crystal & symmetry & case & functional & remark & result & experiment \\
\hline
NbWReS6 & - & atomically thin sheet & LDA & - & E_vac − E_VBM 5.99 eV & - \\
V2NbTa2C5 & No. 71 & (010) surface plane, 4.4 Å film & PET-OMat-S (machine-learned potential) & - & surface energy 1.34 J/m2 & - \\
CrHf2CN2 & No. 156 & lead atom occupying a hafnium lattice site (next to 3 C and 3 N), 12.5% Pb & revPBE & - & N(E) within ~0.4 eV of EF 0.229 states/eV per atom; spin polarization near the Fermi level -17.12 %; net spin magnetization integrated over the cell 9.358 Bohr magnetons; largest on-site spin moment 2.457 Bohr magnetons & - \\
Ge3Si4 & P1 & - & HSE06@PBE & - & calculated width of the largest electronic gap close to EF 1.060 eV; calculated gap between the highest occupied and lowest unoccupied levels 1.060 eV & - \\
Ge2ZrTiO8 & No. 21 & - & PBEsol+U & - & average volume per atom 11.8 Å^3/atom & - \\
NaCl-type HfC & - & (110) surface plane, 6.6 Å film & PBE & - & surface energy 3.48 J/m2 & HfC (phase not stated): mean surface energy 2.13 J/m² (1723 K, multiphase equilibrium) \\
wurtzite ZnO & No. 186 & (10-10) surface plane, 8.5 Å film & PBE & - & electron affinity χ 4.78 eV & electron affinity 4.6 eV ((10-10) face) \\
InGaPAs & No. 156 & - & PBEsol & - & average volume per atom 24.0 Å^3/atom & - \\
Zn8Se2Te5S & No. 6 & - & PBE & - & electron effective mass m* 0.09 mₑ & - \\
alpha-NiS & P63/mmc & (11-20) surface, 5.1 Å film & r2SCAN & - & electron work function 5.22 eV & - \\
baddeleyite-type TiO2 & P21/c & (100) surface, 4.7 Å film & HSEsol & - & E_vac − E_VBM 8.79 eV & TiO2 (phase not stated): ionisation energy 7.3 eV \\
Si8O15N & No. 5 & - & PBE+D3 & - & largest on-site spin moment 0.547 Bohr magnetons & - \\
AlGa5N6 & No. 157 & (10-10) surface plane, 14.4 Å film & PET-MAD-S 1.6 (machine-learned potential) & - & surface energy 1.91 J/m2 & - \\
CuGaAsCl & No. 9 & (010) surface plane, 11.8 Å film & PBE+D4 & - & E_vac − E_VBM 4.66 eV & - \\
orthorhombic PdSn & - & - & PBE & - & N(E) within ~0.4 eV of EF 0.261 states/eV per atom & - \\
Al2PAs & R3m & (11-20) surface, 9.9 Å film & PBE & - & calculated band gap 0.90 eV & - \\
Sc2YInAl2N6 & No. 1 & carbon atom occupying a nitrogen lattice site (site 2 of 6), 8.33% C & r²SCAN+rVV10 & - & net spin magnetization integrated over the cell 1 Bohr magnetons; largest on-site spin moment 0.401 Bohr magnetons & - \\
WMoIrCo5 & No. 38 & - & vdW-DF-cx & - & net magnetic moment μ 0.19 μB per atom & - \\
MgFe2O3 & No. 139 & (001) surface plane, 12.9 Å film & PBEsol & - & surface energy 1.03 J/m2 & - \\
alpha-cristobalite SiO2 & P41212 & - & PBEsol & - & ε∞ (isotropic average) 2.253; isotropically averaged refractive index n(λ → ∞) 1.501; extraordinary minus ordinary refractive index -0.004 & electronic permittivity 2.21 (in the basal plane), refractive index 1.48 (α-cristobalite, at 589 nm, single value listed), size of the birefringence 0.003 (α-cristobalite, single crystal, average value for the natural mineral) \\
BaNa2S2 & No. 164 & neutral sulfur-site vacancy, 30-atom cell, from the pure elements & PBE & doubtful: it includes the strain energy of another functional's geometry & defect formation enthalpy ΔHf 4.33 eV & - \\
Mg3SiGe2N3P3 & No. 157 & - & MACE-MPA-0 (machine-learned potential) & - & average volume per atom 16.2 Å^3/atom & - \\
NbGe3 & Pm-3n & neutral Ge-on-Nb antisite, 32-atom cell, Nb-rich & SevenNet-l3i5 (machine-learned potential) & - & defect formation enthalpy ΔHf 1.46 eV & - \\
CrTaO4 & Cmmm & (010) surface, 13.1 Å film & PBE & doubtful: it includes the strain energy of another functional's geometry & surface energy 0.50 J/m2 & - \\
HfZr2TiO8 & No. 82 & neutral oxygen-site vacancy (3-fold site), 24-atom cell, from the pure elements & r2SCAN & - & defect formation enthalpy ΔHf 6.30 eV & - \\
TiWAl6 & No. 123 & - & PBEsol & - & a 3.792 angstrom; c 8.391 angstrom; mass per unit volume 5.417 g/cm^3; average nearest-neighbor distance ⟨dNN⟩ 2.681 angstrom; mean nearest-neighbour (NN) distance of titanium for a coordination number of 12 2.775 angstrom & - \\
Hf2SnS6 & No. 12 & atomically thin sheet, 2 layers & PBE+D3(BJ) & - & average nearest-neighbor distance ⟨dNN⟩ 2.524 angstrom; thickness d from the bottommost to the topmost atom 8.932 angstrom; average layer spacing d_avg 5.848 angstrom & - \\
orthorhombic Mo2C & - & (010) surface plane, 12.1 Å film & PBE & - & electron work function 4.11 eV & Mo2C (phase not stated): work function 4.74 eV \\
NiSi & No. 59 & (100) surface plane, 5.9 Å film & PBEsol & - & surface energy 1.80 J/m2 & - \\
HfZrSe4 & No. 11 & atomically thin sheet, 2 layers & MS2 & - & calculated band gap 0.51 eV & - \\
Y3AlN4 & No. 166 & - & HSEsol & - & calculated band gap 1.22 eV & - \\
TiCoNiSi6 & I4mm & (100) surface, 7.2 Å film & LDA & - & electron work function 4.93 eV & - \\